With r²SCAN, we obtain for rhombohedral Na4KF5 in R-3m a formation energy from the elements of -2.92 eV/atom.
With OFR2, we obtain for AuSnSb in F-43m a cell volume per atom of 25.5 Å^3/atom.
Calculations on GaAl4As5 in Cm with GGA-PBEsol yield a cell volume per atom of 22.8 Å^3/atom.
With GGA-PBEsol, we obtain for L12 Pt3Mn (+1% (111) biaxial strain) a lowest zone-centre optic mode frequency (negative when imaginary) of 119.4 cm-1.
With r²SCAN, we obtain for rhombohedral GaMn3Hf2 in R-3m (+1% (0001) biaxial strain) (remark: without LO-TO splitting) a highest-frequency Γ mode without LO–TO splitting of 347 cm-1.
With GGA-PBEsol, we obtain for 10H-silicon carbide in P3m1 (uniaxially strained by -0.5% along [0001]) an E_strained − E_unstrained of 0.433 meV per atom and a tension-positive uniaxial stress of -2.691 GPa.
With r²SCAN, we obtain for cubic Ta3Sb in Pm-3m a cell volume per atom of 18.4 Å^3/atom. Experimentally, Ta3Sb (Pm-3n) has a volume of 18.24 Å³/atom (diffraction).
With OFR2, we obtain for hexagonal SiGe in P-6m2 (+1% (0001) biaxial strain) a cell volume per atom of 21.4 Å^3/atom.
With MEAM (force field), we obtain for L12 Pd3V (+2.4% (111) biaxial strain) (remark: not the ground state; without LO-TO splitting) a highest-frequency Γ mode without LO–TO splitting of 264 cm-1.
Calculations on VTi3Si2Ge2 in Pmmm with r²SCAN yield an electronic DOS in a window of about ±0.2 eV centered on the Fermi energy of 0.593 states/eV per atom.
With PET-OMat-S (machine-learned potential), we obtain for HfNiAl5 in P4/mmm a shear modulus (VRH average) of 60.54 GPa, a polycrystalline Young's modulus (Hill) of 152.8 GPa, an elastic stiffness constant C11 of 200.9 GPa, an elastic stiffness constant C12 of 40.79 GPa, an elastic stiffness constant C13 of 73.26 GPa and an elastic stiffness constant C33 of 189.3 GPa.
Calculations on monoclinic Li3Na5S4 in Pm with HSE yield a formation energy from the elements of -1.23 eV/atom.